Computed values

## Cd$_{2}$KSb$_{3}$Zn$_{2}$ (space group #194)
r2SCAN+rVV10 results
volume: 28.9 Å³ per atom

## K2Ba4S5 (space group P-3m1)
r2SCAN+rVV10 results
volume: 32.3 Å³ per atom

## CePtSi (space group #187)
DFT-PBE results
volume: 20.6 Å³ per atom

## CsF$_{6}$Sb (space group #148)
r2SCANh results
volume: 18.0 Å³ per atom
experiment: volume 18.62 Å³/atom (diffraction)

## CsLiPtS2 (space group Fmmm)
r2SCAN+rVV10 results
volume: 23.4 Å³ per atom

## InZr$_{2}$ (space group #65)
DFT-r2SCAN results
volume: 22.4 Å³ per atom

## B$_{4}$Os$_{5}$Zn (space group #156)
DFT-PBE results
volume: 11.3 Å³ per atom

## La3Sn2Si (space group C2/m)
DFT-r2SCAN results
volume: 30.2 Å³ per atom

## Li$_{4}$MgO$_{6}$Re (space group #5)
DFT-r2SCAN results
volume: 8.9 Å³ per atom

## LiMoO$_{7}$P$_{2}$ (space group #5)
r2SCAN+U results
volume: 11.3 Å³ per atom
experiment: LiMoO7P2 (P21): volume 12.40 Å³/atom (diffraction)

## BrNdO (space group #129)
DFT-PBE results
volume: 24.6 Å³ per atom

## HfIn (space group #123), without spin polarization
DFT-r2SCAN results
volume: 21.3 Å³ per atom

## BaMn$_{2}$O$_{5}$Pr (space group #123)
DFT-r2SCAN results
volume: 13.5 Å³ per atom

## CY (space group #225)
DFT-r2SCAN results
volume: 16.5 Å³ per atom

## BrI$_{4}$Ta (space group #12)
optB86b-vdW results
volume: 37.7 Å³ per atom

## ZrTe3 (space group P21/m)
DFT-PBE results
volume: 31.0 Å³ per atom
experiment: volume 28.95 Å³/atom (293 K, diffraction)

## AuKS$_{2}$ (space group #127)
DFT-PBEsol results
volume: 24.2 Å³ per atom

## Ti3Pd3Si2P (space group P-62m)
DFT-r2SCAN results
volume: 14.7 Å³ per atom

## Cd$_{2}$I$_{6}$Sr (space group #162)
r2SCAN+rVV10 results
volume: 39.3 Å³ per atom

## NaMnBi (space group P4/nmm)
r2SCAN+rVV10 results
volume: 25.7 Å³ per atom

## Ba$_{2}$Br$_{3}$I$_{3}$Sr (space group #174)
r2SCAN+rVV10 results
volume: 35.5 Å³ per atom

## CaF$_{6}$Pd (space group #225)
DFT-r2SCAN results
volume: 17.8 Å³ per atom
experiment: CaF6Pd (R-3): volume 14.18 Å³/atom (diffraction)

## GeMgP$_{2}$ (space group #33)
DFT-r2SCAN results
volume: 22.1 Å³ per atom

## CaPtO3 (space group P6322)
DFT-HSE06 results
volume: 13.8 Å³ per atom
experiment: CaPtO3 (Cmcm): volume 11.40 Å³/atom (diffraction)